DFT results

r²SCAN+D3(BJ) predicts that AsS [Cmc21] (at 4.5 GPa) has a V/N of 18.7 A^3/atom. As measured, AsS (P21/c) at ambient pressure has a volume of 24.99 Å³/atom (293 K, diffraction).